{"compound": "KSc2NbO6", "space_group": "R3", "method": "AM05", "theoretical band gap [eV]": 3.50}
{"compound": "BaYCuS3", "space_group": "Cmcm", "method": "WC", "theoretical band gap [eV]": 1.08}
{"compound": "Mg2Y3Ga", "space_group": "P-3m1", "method": "hybrid DFT (HSE06)", "theoretical band gap [eV]": 0.00}
{"compound": "Ag4SnGeSe2Te4", "space_group": "Cm", "method": "DFT (r2SCAN)", "remark": "doubtful: the gap is so narrow that the bands may be crossed or inverted", "theoretical band gap [eV]": 0.14}
{"compound": "Lu2Cu2SrPbS6", "space_group": "Amm2", "system": "+1.5% uniaxial strain along [100], other dimensions held", "method": "HISS", "theoretical band gap [eV]": 2.91}
{"compound": "LaF3", "space_group": "P6_3/mmc", "method": "DFT (LDA)", "theoretical band gap [eV]": 6.06, "experimental value": "LaF3 (P-3c1): band gap = 9.7 eV"}
{"compound": "InAu2SnBi", "space_group": "C2/m", "method": "HISS", "theoretical band gap [eV]": 0.00}
{"compound": "NaLi2Rh3S6", "space_group": "R-3", "system": "+1.6% axial strain in the [0001] direction", "method": "DSH", "theoretical band gap [eV]": 2.43}
{"compound": "VPdAu", "space_group": "Pmmm", "method": "hybrid DFT (HSE06)", "theoretical band gap [eV]": 0.00}
{"compound": "brownmillerite Sr2In2O5", "method": "PBEsol+D3(BJ)", "theoretical band gap [eV]": 1.05}
{"compound": "TaPt3", "space_group": "I4/mmm", "method": "vdW-DF-cx", "theoretical band gap [eV]": 0.00}
{"compound": "MgCd2ZnSe4", "space_group": "P1", "method": "hybrid DFT (HSE06)", "theoretical band gap [eV]": 2.14}
{"compound": "Ti2CrGa2", "space_group": "P4/mbm", "method": "DFT (PBEsol)", "theoretical band gap [eV]": 0.00}
{"compound": "Mn3Pt", "space_group": "P6_3/mmc", "method": "hybrid DFT (HSE06)", "theoretical band gap [eV]": 0.00, "experimental value": "Mn3Pt (cubic L1_2, Pm-3m): band gap = 0 eV (metallic, no gap)"}
{"compound": "PuCu2Si2", "space_group": "I4/mmm", "method": "DFT (LDA)", "theoretical band gap [eV]": 0.00}
{"compound": "C10H8Br2Fe", "space_group": "P2_1", "method": "rVV10", "theoretical band gap [eV]": 2.55}
{"compound": "FrCrTe2", "space_group": "R-3m", "method": "hybrid DFT (HSE06)", "theoretical band gap [eV]": 0.78}
{"compound": "LuNi3Si2", "space_group": "P6/mmm", "system": "+1.5% equibiaxial strain in (0001), other strain components zero", "method": "DFT (r2SCAN)", "theoretical band gap [eV]": 0.00}
{"compound": "Sr2PtHg", "space_group": "R3m", "method": "hybrid DFT (HSE06)", "theoretical band gap [eV]": 0.00}
{"compound": "SnBi2PbO6", "space_group": "R3", "method": "DFT (PBEsol)", "theoretical band gap [eV]": 1.99}
{"compound": "HfFeGa2", "space_group": "Cmcm", "method": "hybrid DFT (HSE06)", "theoretical band gap [eV]": 0.00}
{"compound": "B2SbAs", "space_group": "P3m1", "method": "hybrid DFT (HSE06)", "theoretical band gap [eV]": 1.21}
{"compound": "PdIn3", "space_group": "Pmmn", "method": "DFT (PBEsol)", "theoretical band gap [eV]": 0.00}
{"compound": "Rh3Cu5", "space_group": "I-4m2", "method": "PBEsol+DMFT", "theoretical band gap [eV]": 0.00}
{"compound": "corundum-type Mg4Ta2O9", "system": "under 12 GPa pressure", "method": "hybrid DFT (HSE06)", "theoretical band gap [eV]": 6.00}
{"compound": "Pb4Cd2O4BrCl3", "space_group": "P1", "system": "(010) biaxial strain, ε = +0.75%", "method": "DSH", "theoretical band gap [eV]": 4.04}
{"compound": "B2CSe", "space_group": "I-42d", "method": "DFT (PBEsol)", "theoretical band gap [eV]": 0.58}
{"compound": "BaSrScFeO6", "space_group": "F-43m", "system": "fixed BaSrScTiO6 cell", "method": "hybrid DFT (HSE06)", "theoretical band gap [eV]": 1.45}
{"compound": "Cd2Hg2ZnSe5", "space_group": "I-4m2", "system": "-2% uniaxial strain along [001]", "method": "hybrid DFT (HSE06)", "theoretical band gap [eV]": 0.82}
{"compound": "Kr", "space_group": "Fm-3m", "system": "at 8 GPa", "method": "DFT (LDA)", "theoretical band gap [eV]": 7.48, "experimental value": "Kr (solid) at ambient pressure: band gap = 11.6 eV (between occupied and unoccupied single-particle bands)"}
{"compound": "Cd2SnSe3S", "space_group": "Cm", "system": "Cm-type order, 67% pairs of dissimilar atoms", "method": "TASK", "theoretical band gap [eV]": 2.43}
{"compound": "Cs2KYBr6", "space_group": "Fm-3m", "system": "+1.2% biaxial strain in the (001) plane", "method": "GLLB-SC", "theoretical band gap [eV]": 7.66}